crystal; space group; system; functional; remark; result; experimental value
orthorhombic Ba2TiPbO6; Amm2; -; SevenNet-0 (machine-learned potential); without LO-TO splitting; highest zone-center phonon 644 cm⁻¹; -
wurtzite InN; -; +1% biaxial strain in the (0001) plane; MACE-MPA-0 (machine-learned potential); without LO-TO splitting; highest zone-center phonon 540 cm⁻¹; InN (F-43m): highest zone-centre phonon 457 cm⁻¹ (film, Raman scattering)
cubic MgZnAl4O8; F-43m; -; PBEsol; -; volume 9.5 Å³ per atom; -
trigonal LiAsO2; P3m1; -; PBE+rVV10L; -; computed band gap 1.76 eV; -
hexagonal Co4GeBi; P-6m2; -; PBE; doubtful; density of states within about 0.2 eV of the Fermi level 1.325 states/eV per atom; -
orthorhombic MnB4; Pnnm; spins ferromagnetic; PBEsol; -; "density of states within about 0.4 eV of the Fermi level 0.224 states/eV per atom; spin polarisation near the Fermi level 0.68 %; largest spin moment on one atom 0.542 μB"; -
monoclinic AlIn2GaN2As2; P2; -1.6% uniaxial strain along [010]; PBE; -; "longest distance from In to its first shell of neighbours 2.555 Å; mean transverse strain 0.609 %"; -
tetragonal Sr2MgWO6; -; +0.8% uniaxial strain along [001]; PBEsol; -; mean transverse strain -0.234 %; -
KScSn2O6; Amm2; -; LDA; -; computed band gap 1.54 eV; -
trigonal Zn2SeO; P3m1; -; MACE-MPA-0 (machine-learned potential); -; lowest optical phonon at the zone centre (negative if imaginary) 37.54 cm⁻¹; -
monoclinic Pb5Ge3Si2; Cm; -; PET-MAD-S 1.6 (machine-learned potential); -; bulk modulus 46 GPa; -
monoclinic PdPt3GeSi3; Pm; -; PBE; -; mean distance from the Pt site to its 10 nearest neighbours 2.715 Å; -
hexagonal Mo3InSe3; P63/m; +3% uniaxial strain along [11-20]; LDA; -; "energy relative to the unstrained cell 1.897 meV/atom; uniaxial stress, positive in tension 0.933 GPa"; -
trigonal HfMoN2; P-3m1; -; LDA; without LO-TO splitting; highest zone-center phonon 600 cm⁻¹; -
SnSiC2; P-4m2; -; PBE+D3; -; volume 13.0 Å³ per atom; -
tetragonal CuO; P42/mmc; at 2 GPa; PBE; -; "density of states within about 0.2 eV of the Fermi level 0.554 states/eV per atom; mean Fermi velocity 2.987 10⁵ m/s"; -